triclinic AgAu5Se3 (P-1, no. 2) | r2SCAN+rVV10 | volume 21 Å³/atom
hexagonal RuB (P-6m2, no. 187) | DFT (r2SCAN) | volume 10 Å³/atom
hexagonal RhSeF (P63mc, no. 186) | DFT (r2SCAN) | volume 17 Å³/atom
tetragonal SrYPd2Bi3 (P4/nmm, no. 129) | DFT (r2SCAN) | volume 27 Å³/atom
CaSe (P63/mmc) | DFT (r2SCAN) | volume 32 Å³/atom
triclinic PmScSiO5 (P-1, no. 2) | DFT (r2SCAN) | volume 12 Å³/atom
LiZnP (F-43m) | LAK | volume 16 Å³/atom [measured: volume = 16.08 Å³/atom (diffraction)]
trigonal BaNi3Ir2O12 (P-3, no. 147) | DFT (r2SCAN) | volume 12 Å³/atom
Bi4Se5 (P21/m) | r2SCAN+rVV10 | volume 30 Å³/atom
monoclinic ZnWO3 (C2/c, no. 15) | r2SCAN+U | volume 11 Å³/atom
orthorhombic SbAsS3 (Pnma, no. 62) | r2SCAN+rVV10 | volume 24 Å³/atom
cubic Mg2CoO4 (Fd-3m, no. 227) | DFT (r2SCAN) | volume 10 Å³/atom